DFT results

Compound; Space group; Case; experiment; Theory; Remark; Result
HNaS; P21/m; -; -; DFT-r2SCAN; -; θD from the mean sound velocity 317.5 K
FePd3; I4/mmm; -; -; DFT-PBEsol; without LO-TO splitting; ω_max(Γ) 225 cm-1
Ba2BiLi2Sb; Imma; under biaxial strain of +1% in the (001) plane; -; GW (G₀W₀@r²SCAN); -; theoretical min. direct gap 0.902 eV
Na2Zn2AsP; P-4m2; -; -; optB88-vdW; -; atomic volume 20 Å3/atom
PbSn2HgSe4; Imma; Imma order with 62% unlike pairs; -; SCAN; doubtful: it includes the strain energy of another functional's geometry; formation enthalpy -0.3 eV/atom
Cu3Mo3Pt2; R32; -; -; vdW-DF2; -; N(E) within ~0.2 eV of EF 0.573 states/eV per atom
MoN2Ta; Pmm2; 17% unlike-species pairs, Pmm2 ordering; -; DFT-HSE06; -; N(E) within ~0.4 eV of EF 0.287 states/eV per atom
AlKSTe; I212121; -; -; DFT-HSE06; -; theoretical Eg 3.9 eV
As4U3; I-43d; -; band gap = 0 eV (a metal, no gap); HSEsol; -; theoretical Eg 0.0 eV
Co3Nb4; P6/mmm; -; -; SOGGA; -; atomic volume 14 Å3/atom
InAgO; Cmme; at 2.5 GPa; -; DFT-r2SCAN; -; "a 6.895 Å; b lattice parameter 8.711 Å; lattice parameter c 3.472 Å; density 7.603 g/cm^3; nearest-neighbor distance averaged over all atoms 2.175 Å; mean distance d_avg of the 2 nearest atoms from the Ag site 2.151 Å"
BaLaMg2Mn; P4/mmm; -; -; PBEsol+DMFT; -; "largest persistent d-electron local moment in the paramagnet 2.201 μ_B; largest instantaneous d-shell magnetic moment 2.708 μ_B"
TiNBr; R-3m; +1.5% biaxial strain in the (0001) plane, other dimensions held; -; r²SCAN+rVV10; -; theoretical Eg 0.8 eV
MgZn2HgSe4; Fmm2; -; -; TASK; -; theoretical Eg 2.3 eV
TaTi3V6W2; R-3m; 12% unlike-species pairs, R-3m ordering; -; DFT-PBEsol; -; formation enthalpy 0.0 eV/atom
Ga5NAs2Sb2; R3m; -; -; DFT-PBEsol; -; N(E) within ~0.2 eV of EF 0.141 states/eV per atom
AuCaGeNaS4; C2; under biaxial strain of -4.5% in the (010) plane; -; MACE-MPA-0 (machine-learned potential); -; "strain energy per atom 22.25 meV atom⁻¹; average in-plane normal stress (+ tensile, − compressive) -3.460 GPa"
LiO6ScSn2; R3; -; -; vdW-DF; -; CBM effective mass 0.43 m0
Ag4Au5Pd; Cmmm; -; -; EAM (force field); -; "G_Hill 34.08 GPa; isotropic Young's modulus in the Voigt–Reuss–Hill (VRH) scheme 94.65 GPa; VRH Poisson's ratio 0.389; polycrystalline longitudinal elastic wave velocity vl 3.506 km/s; polycrystalline transverse sound velocity 1.496 km/s; θD from the mean sound velocity 197.3 K"
Fe3Ni12Pd; P4/mmm; -; -; DFT-r2SCAN; -; K0 208 GPa
C2CdN2Se2; P21/c; -; -; r²SCAN+D3(BJ)-ATM; -; theoretical Eg 3.0 eV
CoMn3Ni4; P4/mmm; -; -; DFT-PBEsol; -; atomic volume 10 Å3/atom
Ag2BaMgO8V2; P-3; -; -; N12-SX; -; theoretical Eg 4.3 eV
Co2InMn; Fm-3m; -; -; DFT-r2SCAN; -; net magnetization 1.5 μB per atom